Computed values

Q: What does HSE06 hybrid DFT give for YZnAsO in R-3m, rhombohedral?
A: The calculated bandgap is 1.50 eV.
In the lab, YZnAsO (P4/nmm) shows a band gap of 1.9 eV (optical).

Q: What does r2SCAN meta-GGA give for MnO in I-4m2, tetragonal?
A: The ΔE_f is -1.91 eV per atom.
In the lab, MnO (rock-salt, Fm-3m) shows a formation enthalpy of -1.994 eV/atom (298 K).

Q: What does DFT (PBE) give for La2Co15Br2 in P-3, trigonal?
A: The net magnetization is 1.20 μB per atom.

Q: What does r2SCAN meta-GGA give for ZrOs in Pm-3m?
A: The mass per unit volume is 13.33 g/cm³, the energy relative to the most stable decomposition products is -114 meV atom⁻¹, the cohesion energy is 7.53 eV per atom and the total density of states (TDOS) at E_F is 0.18 per eV per atom.

Task: estimate the r2SCAN meta-GGA result for CuNi3O4 in P4/nmm, tetragonal.
Answer: maximum atomic magnetic moment μ_max 1.57 μ_B and saturation magnetisation μ_0M_s 0.00 T

Task: estimate the DFT (PBE) result for Mg2NiCo2Se5 in P-4m2 (transition: Néel).
Answer: energy of the spin-disordered state relative to the magnetically ordered state 38 meV per spin, fraction of the local moment magnitude retained in the spin-disordered state 100 % and change in pressure from ordered to disordered local moments 0.0 GPa

Q: What does DFT (PBE) give for LaMnSbO in P4/nmm, tetragonal?
A: The ΔE_f is -1.70 eV per atom.

Task: estimate the r2SCAN meta-GGA result for SrTcO3 in Pm-3m.
Answer: maximum atomic magnetic moment μ_max 1.46 μ_B, saturation magnetisation μ_0M_s 0.00 T and energy by which FM order is favored over the best competing order -440 meV per magnetic atom
In experiments on SrTcO3 (orthorhombic perovskite, Pnma), the ordered moment is 2.13 μB (for Tc, 4 K).

Q: What does r2SCAN meta-GGA give for Cr3O2 in Cccm, orthorhombic?
A: The mean atomic volume is 12.8 Å^3/atom.

Task: estimate the r2SCAN+U result for BaLaFe2O5 in P4/mmm, tetragonal.
Answer: ΔE_f -2.58 eV per atom

Q: What does r2SCAN meta-GGA give for Co3Si in P63/mmc, hexagonal?
A: The mean atomic volume is 10.6 Å^3/atom.

Q: What does r2SCAN meta-GGA give for TiP-type HfP?
A: The calculated bandgap is 0.00 eV.